tetragonal MoPt₃ (space group P4/mmm) | DFT (PBEsol) | volume 14.9 Å³/atom
Ca2TeF2 (space group I4/mmm) | PET-MAD-S 1.6 (machine-learned potential) | volume 19.6 Å³/atom
monoclinic CrCo₃Ni (space group Cm) | HSE12s (remark: doubtful: it relaxed to a cell whose proportions differ from the given one's by over 8%) | volume 13.7 Å³/atom
monoclinic SrLaI₅ (space group C2/c) | PET-OMat-S (machine-learned potential) | volume 40.1 Å³/atom
tetragonal Sn₄GeTe₅ (space group I4) | HSE06 hybrid DFT | volume 31.4 Å³/atom
tetragonal TaNb₂W₃ (space group P4/mmm) | HSE06 hybrid DFT | volume 16.7 Å³/atom
orthorhombic SrCaSc₂Sb₂O₂ (space group Pmm2) | r2SCAN meta-GGA | volume 24.5 Å³/atom
CuAgGa4As2S4 (space group C222) | DFT-LDA | volume 20.3 Å³/atom
orthorhombic Sc₃InN₄ (space group Pmmm) | PET-OMat-S+D3(BJ) (machine-learned potential) | volume 11.6 Å³/atom
tetragonal Zr₂Ga (space group I4/mcm) | MACE-MPA-0 (machine-learned potential) | volume 20.3 Å³/atom; vs expt.: volume 20.39 Å³/atom (diffraction)
cubic MgTiAuAg (space group F-43m) | rVV10 | volume 17.8 Å³/atom
2H-SiGe, +2.4% isotropic strain within the (0001) plane | r2SCAN meta-GGA | volume 22.2 Å³/atom
orthorhombic PdNi₃Si₄ (space group Amm2) | r2SCAN+rVV10 | volume 12.0 Å³/atom
trigonal CdZnTe₂ (space group P3m1) | TM (remark: doubtful: the cell isn't fully relaxed) | volume 30.9 Å³/atom
Nb4GaC2P (space group P-6m2) | HISS | volume 13.8 Å³/atom
tetragonal ZrS (space group P4/nmm) | DFT (PBEsol) | volume 17.3 Å³/atom; vs expt.: volume 19.88 Å³/atom (diffraction)